HSE predicts that Sn_As (site 2 of 4) in Ga3Al4As7 (Imm2) (1 out of 14) has a theoretical largest eigenvalue gap in the neighborhood of the Fermi level of 0.934 eV and a theoretical energy gap between occupied and unoccupied states of 0.000 eV.
HSE predicts that Va_O[0] (2-fold site) in CsVS2O8 (P-3) (periodic cell with 36 atoms) (remark: doubtful) has a theoretical largest eigenvalue gap in the neighborhood of the Fermi level of 2.802 eV.
LDA+U predicts that Ba3Fe2O5Br2 (I2_13) (remark: not the ground state) has a theoretical largest eigenvalue gap in the neighborhood of the Fermi level of 1.581 eV and a theoretical energy gap between occupied and unoccupied states of 1.581 eV.
r²SCAN gives Au_Al in silver aluminate (AgAlO2) (P6_3/mmc) (1 out of 8) a theoretical largest eigenvalue gap in the neighborhood of the Fermi level of 0.641 eV and a theoretical energy gap between occupied and unoccupied states of 0.000 eV. As measured, undoped AgAlO2 (Pna21) has a band gap of 2.95 eV (powder).
WC gives Mg_i[0] in ordered Mg0.625Cd0.375S (P-4) (periodic cell with 32 atoms) a theoretical largest eigenvalue gap in the neighborhood of the Fermi level of 1.526 eV and a theoretical energy gap between occupied and unoccupied states of 0.288 eV.
HSE06+D3(BJ) gives 1T-HfS2 (P-3m1) a theoretical largest eigenvalue gap in the neighborhood of the Fermi level of 1.551 eV and a theoretical energy gap between occupied and unoccupied states of 1.551 eV. Measurements on HfS2 (P-3m1) find a band gap of 1.96 eV.
HSE predicts that Ta_Zn in kesterite-type CZTS (1 out of 5) has a theoretical largest eigenvalue gap in the neighborhood of the Fermi level of 0.738 eV and a theoretical energy gap between occupied and unoccupied states of 0.000 eV.
HSE predicts that Cd3Zn3SSe5 (P1) has a theoretical largest eigenvalue gap in the neighborhood of the Fermi level of 1.955 eV and a theoretical energy gap between occupied and unoccupied states of 1.955 eV.
HSE gives a vanadium-for-sulfur substitution in Bi2SO6 (C2/c) (1 out of 4) a theoretical largest eigenvalue gap in the neighborhood of the Fermi level of 3.543 eV and a theoretical energy gap between occupied and unoccupied states of 0.000 eV.
HSE predicts that Sn2Ge5Se2Te5 (Cm) has a theoretical largest eigenvalue gap in the neighborhood of the Fermi level of 0.701 eV and a theoretical energy gap between occupied and unoccupied states of 0.701 eV.
HSE gives Vac_Te[0] (site 1 of 3) in ordered CdSe0.625Te0.375 (P3m1) (periodic cell with 48 atoms) a theoretical largest eigenvalue gap in the neighborhood of the Fermi level of 0.884 eV and a theoretical energy gap between occupied and unoccupied states of 0.884 eV.
HSE gives HgCoC4N4Se4 (P1) a theoretical largest eigenvalue gap in the neighborhood of the Fermi level of 3.127 eV, a theoretical energy gap between occupied and unoccupied states of 3.127 eV and a largest local magnetic moment (spin contribution) of 2.564 μ_B.
HSEsol gives As_O (5-fold site) in Cs3ReO4 (Imm2) (dopant: As, 6.25%) (remark: doubtful) a theoretical largest eigenvalue gap in the neighborhood of the Fermi level of 1.304 eV.
HSE gives Tl2SnF2Cl4 (C2/m) a theoretical largest eigenvalue gap in the neighborhood of the Fermi level of 4.037 eV and a theoretical energy gap between occupied and unoccupied states of 4.037 eV.
LDA gives Hf_Pt[0] in HfPtS2Se2 (P-3m1) (periodic cell with 24 atoms) a theoretical largest eigenvalue gap in the neighborhood of the Fermi level of 0.291 eV and a theoretical energy gap between occupied and unoccupied states of 0.291 eV.
HSE12 gives In_Ti in magnesium hexafluorotitanate (MgTiF6) (P-31c) (1 out of 6) a theoretical largest eigenvalue gap in the neighborhood of the Fermi level of 6.568 eV, a theoretical energy gap between occupied and unoccupied states of 0.000 eV, a total spin moment m_s of the cell of 1 μ_B and a largest local magnetic moment (spin contribution) of 0.144 μ_B.
PBE0 gives Ge_Si in SnHfSi2O7 (C2) (dopant: Ge, 16.7%) a theoretical largest eigenvalue gap in the neighborhood of the Fermi level of 4.836 eV and a theoretical energy gap between occupied and unoccupied states of 4.836 eV.
r²SCAN gives GaAl2N3 (P4/nmm) a theoretical largest eigenvalue gap in the neighborhood of the Fermi level of 3.022 eV and a theoretical energy gap between occupied and unoccupied states of 3.022 eV. When GaAl2N3 (alloy, P63mc) is measured, the band gap is 4.87 eV (film, optical transmittance and reflectance).
r2SCAN+rVV10 predicts that TiV3O8 (Pm) has a theoretical largest eigenvalue gap in the neighborhood of the Fermi level of 1.735 eV and a theoretical energy gap between occupied and unoccupied states of 0.259 eV.
HSE gives As_O in antifluorite Li6CoO4 (1 out of 16) a theoretical largest eigenvalue gap in the neighborhood of the Fermi level of 1.762 eV, a theoretical energy gap between occupied and unoccupied states of 1.454 eV, a total spin moment m_s of the cell of 13 μ_B and a largest local magnetic moment (spin contribution) of 2.612 μ_B.
GGA-PBEsol predicts that a neutral Bi vacancy in a sheet of BiRhBr6 (32-atom cell) has a theoretical largest eigenvalue gap in the neighborhood of the Fermi level of 1.210 eV and a theoretical energy gap between occupied and unoccupied states of 0.071 eV.
HSE gives Ta_Cd in chalcopyrite cadmium silicon phosphide (1 out of 10) a theoretical largest eigenvalue gap in the neighborhood of the Fermi level of 0.844 eV, a theoretical energy gap between occupied and unoccupied states of 0.403 eV, a total spin moment m_s of the cell of 1 μ_B and a largest local magnetic moment (spin contribution) of 0.452 μ_B. Experiment gives undoped CdSiP2 (I-42d) a band gap of 2.2 eV.
HSE gives magnesium oxide (MgO) (P3m1) a theoretical largest eigenvalue gap in the neighborhood of the Fermi level of 5.220 eV and a theoretical energy gap between occupied and unoccupied states of 5.220 eV. Experiment gives MgO (Fm-3m) a band gap of 7.8 eV.
HSE predicts that P_Se in ordered InSe0.5S0.5 (P-6m2) (dopant: P, 25%) has a theoretical largest eigenvalue gap in the neighborhood of the Fermi level of 0.486 eV and a theoretical energy gap between occupied and unoccupied states of 0.000 eV.
vdW-DF2 predicts that O_i[0] in Na2YAgI6 (R3) (periodic cell with 30 atoms) has a theoretical largest eigenvalue gap in the neighborhood of the Fermi level of 2.234 eV and a theoretical energy gap between occupied and unoccupied states of 2.234 eV.
HSE gives stannite Cu2HgGeS4 (I-42m) a theoretical largest eigenvalue gap in the neighborhood of the Fermi level of 1.121 eV and a theoretical energy gap between occupied and unoccupied states of 1.121 eV. When Cu2HgGeS4 (high-temperature orthorhombic, Pmn21) is measured, the band gap is 1.6 eV.
HSE gives Se_O in disilicon dinitride oxide (Si2N2O) (Cmc2_1) (1 out of 12) a theoretical largest eigenvalue gap in the neighborhood of the Fermi level of 5.970 eV and a theoretical energy gap between occupied and unoccupied states of 5.970 eV.
HSE gives Sb_Zr in zirconia (ZrO2) (Pca2_1) (1 out of 16) a theoretical largest eigenvalue gap in the neighborhood of the Fermi level of 2.411 eV, a theoretical energy gap between occupied and unoccupied states of 1.278 eV, a total spin moment m_s of the cell of 1 μ_B and a largest local magnetic moment (spin contribution) of 0.201 μ_B. When undoped ZrO2 (P21/c) is measured, the band gap is 5.5 eV.
HSE gives BaSrZnWO6 (F-43m) a theoretical largest eigenvalue gap in the neighborhood of the Fermi level of 4.519 eV and a theoretical energy gap between occupied and unoccupied states of 4.519 eV. In experiments on BaSrZnWO6 (Fm-3m), the band gap is 3.5 eV (powder, 295 K, diffuse reflectance).
GGA-PBEsol predicts that a neutral O vacancy (site 3 of 4) in Cs2V5O13 (I4mm) (40-atom cell) (remark: doubtful: the moment doesn't fit the electron count, so bands are partly filled on this k-mesh) has a theoretical largest eigenvalue gap in the neighborhood of the Fermi level of 1.693 eV and a theoretical energy gap between occupied and unoccupied states of 0.000 eV.
r²SCAN gives P_O (site 1 of 4) in Zr2TiGeO8 (Cmm2) (1 out of 16) a theoretical largest eigenvalue gap in the neighborhood of the Fermi level of 1.208 eV and a theoretical energy gap between occupied and unoccupied states of 1.208 eV.
WC gives Si_Ti[0] (site 3 of 3) in HfTi3Si2C6 (P3m1) (periodic cell with 48 atoms) a theoretical largest eigenvalue gap in the neighborhood of the Fermi level of 0.852 eV and a theoretical energy gap between occupied and unoccupied states of 0.852 eV.